DFT results

[PBEsol] rock-salt HfC (space group Fm-3m): volume = 12.2 Å³/atom
[vdW-DF-cx] Ba3Er2P4S16 (space group Pbcn): volume = 24.0 Å³/atom; vs observed: volume = 24.56 Å³/atom (293 K, diffraction)
[PBEsol] CsCl-type ZrIr: volume = 17.4 Å³/atom; vs observed: volume = 18.26 Å³/atom (diffraction)
[r²SCAN+rVV10] triphylite (lithium iron(II) phosphate): volume = 10.2 Å³/atom; vs observed: volume = 10.39 Å³/atom (293 K, diffraction)
[HSEsol] BeSO4 (space group I-4): volume = 11.7 Å³/atom; vs observed: volume = 11.59 Å³/atom (diffraction)
[SCAN] OsO2 (space group P42/mnm): volume = 10.6 Å³/atom; vs observed: volume = 10.75 Å³/atom (diffraction)
[r²SCAN0] vanadyl molybdate (space group P4/n): volume = 13.3 Å³/atom; vs observed: volume = 13.30 Å³/atom (diffraction)
[LDA] calcium metastannate (space group Pnma): volume = 12.0 Å³/atom; vs observed: volume = 12.42 Å³/atom (diffraction)
[revPBE] CaTiSiO5 (space group C2/c): volume = 12.1 Å³/atom; vs observed: volume = 12.44 Å³/atom (diffraction)
[r²SCAN+D3] demicheleite-(Cl) (bismuth thiochloride) (space group Pnma): volume = 25.8 Å³/atom; vs observed: volume = 25.33 Å³/atom (diffraction)
[RPBE] orthorhombic YF3 (space group Pnma): volume = 13.8 Å³/atom; vs observed: volume = 11.95 Å³/atom (diffraction)
[PBE+D3] YCu2 (space group Imma): volume = 17.1 Å³/atom; vs observed: volume = 18.07 Å³/atom (diffraction)
[BLYP] YAuGe (space group P6_3mc): volume = 22.6 Å³/atom; vs observed: volume = 20.52 Å³/atom (diffraction)
[r²SCAN+rVV10] CoSb2O6 (space group P42/mnm): volume = 11.2 Å³/atom; vs observed: volume = 11.14 Å³/atom (diffraction)
[vdW-DF3-opt2] monocalcium dialuminate (space group C2/c): volume = 12.5 Å³/atom; vs observed: volume = 12.43 Å³/atom (diffraction)
[revPBE+D3] L21 Mn2VGa: volume = 11.8 Å³/atom; vs observed: volume = 14.15 Å³/atom (diffraction)
[r²SCAN0] K2Ca(CO3)2 (space group R-3m): volume = 13.5 Å³/atom; vs observed: volume = 13.80 Å³/atom (diffraction)
[revPBE+D3] layered LiVO2 (space group R-3m): volume = 8.3 Å³/atom
[PBE0] gadolinium dicarbide (space group I4/mmm): volume = 14.5 Å³/atom
[vdW-DF-cx] skutterudite LaOs4Sb12: volume = 23.9 Å³/atom
[optB86b-vdW] triclinic ruthenium tetraphosphide: volume = 15.7 Å³/atom; vs observed: volume = 15.44 Å³/atom (diffraction)
[BEEF-vdW] witherite (barium carbonate) (space group Pnma): volume = 16.1 Å³/atom; vs observed: volume = 15.23 Å³/atom (298 K, diffraction)
[PBEsol] rock-salt ytterbium monoarsenide: volume = 23.1 Å³/atom; vs observed: volume = 23.12 Å³/atom (diffraction)
[BLYP] tetragonal caesium superoxide (space group I4/mmm): volume = 25.9 Å³/atom; vs observed: volume = 24.55 Å³/atom (diffraction)